orthorhombic Hf₃GeO₈ (Immm, orthorhombic) / GGA-PBEsol / average volume per atom: 11.6 Å^3/atom
cubic NiMoWTi (F4̄3m, cubic) / GGA-PBE / average volume per atom: 14.8 Å^3/atom
cubic Hg₂Ge (Fm3̄m, cubic) / MS2 / average volume per atom: 23.5 Å^3/atom
cubic ZnHgAs (F4̄3m, cubic) / r²SCAN / average volume per atom: 22.5 Å^3/atom
CdZnSe2 (P3m1) / PET-OMAD-S (machine-learned potential) / average volume per atom: 25.2 Å^3/atom
ScGaAlN3 (P3m1) / GGA-PBEsol / average volume per atom: 9.7 Å^3/atom
hexagonal La₂O₃ / GGA-PBEsol / average volume per atom: 16.0 Å^3/atom; vs measured: La2O3 (Ia-3): volume 18.62 Å³/atom (diffraction)
cubic AlSb, (110) in-plane biaxial strain of +1.5% / GGA-PBE / average volume per atom: 30.9 Å^3/atom; vs measured: unstrained AlSb (F-43m): volume 28.86 Å³/atom (diffraction)
ZrTiSi4 (F222) / GGA-PBE / average volume per atom: 15.6 Å^3/atom
cubic WTa (Pm3̄m, cubic) / rev-vdW-DF2 / average volume per atom: 16.8 Å^3/atom
cubic TaTl₃O₄ (I4̄3m, cubic) / GGA-PBEsol / average volume per atom: 19.6 Å^3/atom
cubic C (Fd3̄m, cubic), pressurized to 6 GPa / PET-OMAD-S (machine-learned potential) / average volume per atom: 5.5 Å^3/atom; vs measured: C (Fd-3m) at ambient pressure: volume 5.67 Å³/atom (323 K, diffraction)